tetragonal ordered W0.75Mo0.25O3 [P4, No. 75] (-3.6% biaxial strain in the (100) plane) was studied in PBEsol, where its V/N equals 13 Å^3/atom.

orthorhombic GaB3N2P2 [Pmm2, No. 25] (at 4 GPa) was studied in GLLB-SC, where its hole effective mass (harmonic mean over directions) equals 0.400 m_e.

Within PBEsol, monoclinic HfZr2TiO8 [Pm, No. 6] (-0.75% biaxial strain in the (100) plane) is found to have a lattice parameter a of 5.347 Å, a lattice constant b of 3.382 Å, a c-axis lattice parameter of 7.522 Å, a calculated density of 6.751 g cm⁻³, an average nearest-neighbor distance of 2.016 Å and a d_min(Ti–first shell) of 1.930 Å.

tetragonal Ge2ZrTiO6 [P4/mmm, No. 123] was studied in PBEsol, where its V/N equals 13 Å^3/atom.

monoclinic NbW3Si8 [C2/m, No. 12] was studied in MACE-MPA-0 (machine-learned potential) (remark: without LO-TO splitting), where its highest optical phonon frequency at Γ equals 398 1/cm.

cubic silicon(IV) oxide (SiO2) [Fd-3m, No. 227] (-0.5% biaxial strain in the (111) plane) was studied in PBE+D3(BJ), where its calculated lowest direct bandgap equals 6.550 eV. In the lab, unstrained SiO2 (P42/mnm) shows an optical gap of 8.75 eV (single crystal, 290 K, optical absorption threshold).

Within PBE, monoclinic ordered CdS0.5Se0.5 [Cm, No. 8] is found to have a calculated energy band gap of 0.7 eV.

cubic gallium(III) antimonide was studied in LDA (remark: doubtful), where its calculated density equals 5.723 g cm⁻³. When GaSb (F-43m) is measured, the density is 5610 kg/m³ (zincblende, 298 K).

Within PBE, tetragonal K2TiMoO6 [P4/mmm, No. 123] (at 10 GPa) is found to have a density of states within about 0.2 eV of the Fermi energy of 0.091 states/eV per atom.

monoclinic Ti2Ni2GeSi [P21/m, No. 11] (-1% biaxial strain in the (010) plane) was studied in WC (remark: doubtful: the average over energy may be far from the value at the Fermi level itself, and can even change the other way), where its density of states within about 0.4 eV of the Fermi energy equals 0.558 states/eV per atom.

Within PBE, trigonal TiWAg2S4 [P3m1, No. 156] (at 1 GPa) is found to have a density of states within about 0.2 eV of the Fermi energy of 0.395 states/eV per atom, a spin polarisation near the Fermi level of 10.09 % and a highest spin magnetic moment among all atomic sites of 0.252 μ_B.

tetragonal yttrium orthotantalate (YTaO4) [I-4m2, No. 119] was studied in r2SCAN (remark: doubtful), where its CBM effective mass equals 0.51 m_e.

Within PBEsol, trigonal Al6P5As [P3m1, No. 156] is found to have a CBM effective mass of 0.32 m_e.

Within PET-OMAD-S (machine-learned potential), cubic LiBaLaTeO6 [F-43m, No. 216] (at 4 GPa) is found to have a V/N of 13 Å^3/atom.

Within PBE, tetragonal lutetium orthoaluminate (LuAlO3) [I4/mcm, No. 140] is found to have a calculated density of 8.380 g cm⁻³, an average nearest-neighbor distance of 1.950 Å, a lattice parameter a of 5.195 Å, a c-axis lattice parameter of 7.340 Å and an average distance from the Lu site to its 8 nearest neighbors of 2.433 Å. Measurements on LuAlO3 (perovskite, Pnma) find a density of 8.34 g/cm³ (single crystal).

monoclinic C7Si5 [Cm, No. 8] was studied in AM05, where its V/N equals 10 Å^3/atom.

Within LDA, orthorhombic CuInAsCl [I212121, No. 24] (remark: doubtful) is found to have a density of states within about 0.2 eV of the Fermi energy of 0.022 states/eV per atom.

rhombohedral SnCdTe2 [R-3m, No. 166] (+3.38% shear strain between [0001] and [11-20]) was studied in RPBE, where its density of states within about 0.2 eV of the Fermi energy equals 0.234 states/eV per atom and its Fermi velocity averaged over the Fermi surface equals 6.152 10⁵ m/s.

monoclinic ZrTiV4Si12 [P2, No. 3] (+2.25% shear strain between [100] and [010]) was studied in MACE-MPA-0 (machine-learned potential), where its strain-induced change in total energy equals 2.509 meV per atom and its shear component of the stress tensor equals 2.641 GPa.

Within PBE+D3(BJ), trigonal Ag2Ga2SSe3 [P3m1, No. 156] is found to have a formation energy from the elements of -0.1 eV/atom.

cubic CoCu [Pm-3m, No. 221] was studied in PBEsol, where its V/N equals 11 Å^3/atom.

Within PBEsol, hexagonal Mn3TlTe3 [P63/m, No. 176] is found to have a net magnetization of 0.4 μB/atom.

Within PET-OMAD-S (machine-learned potential), BeGeCTe [I212121] (-2.4% uniaxial strain along [100], other dimensions held) is found to have a strain-induced change in total energy of 4.307 meV per atom and a uniaxial stress σ (positive in tension) of -3.304 GPa.

Within optB88-vdW, monoclinic Os3NiSb3As5 [Pm, No. 6] (-2% biaxial strain in the (001) plane) (remark: doubtful) is found to have a density of states within about 0.4 eV of the Fermi energy of 0.266 states/eV per atom.

Within PBE, tetragonal Li2ZnSnSe4 [I-4, No. 82] (-1% biaxial strain in the (001) plane) is found to have a CBM effective mass of 0.25 m_e.

trigonal ordered In0.625Ga0.375Se [P3m1, No. 156] was studied in r2SCAN, where its calculated energy band gap equals 0.8 eV.

theta-CuGa2 [P4/mmm, No. 123] (-2.25% biaxial strain in the (001) plane) was studied in vdW-DF-cx, where its V/N equals 15 Å^3/atom. In experiments on unstrained CuGa2 (P4/mmm), the volume is 15.59 Å³/atom (diffraction).

Within MACE-MPA-0 (machine-learned potential), tetragonal RuNiCoAl2 [I4mm, No. 107] is found to have a minimum optical phonon frequency ω_min at the Γ point (imaginary modes negative) of 140.9 1/cm.

Within r2SCAN, hexagonal zirconium(IV) carbide (ZrC) [P63/mmc, No. 194] is found to have a V/N of 13 Å^3/atom. Experimentally, ZrC (Fm-3m) has a volume of 12.98 Å³/atom (298 K, diffraction).

tetragonal ordered PbS0.5Se0.5 [P4/mmm, No. 123] was studied in PBE (remark: doubtful: it includes the strain energy of another functional's geometry), where its formation energy from the elements equals -0.5 eV/atom.

orthorhombic ordered Sn0.5Ge0.5O2 [Cmmm, No. 65] (+3.6% shear strain between [001] and [010]) was studied in PBEsol, where its minimum optical phonon frequency ω_min at the Γ point (imaginary modes negative) equals 115.6 1/cm.

Within MACE-MPA-0+D3(BJ) (machine-learned potential), MgCd2SnO4 [Amm2] (-2% uniaxial strain along [010]) (remark: doubtful: it relaxed to a cell whose proportions differ from the given one's by over 8%) is found to have a V/N of 14 Å^3/atom.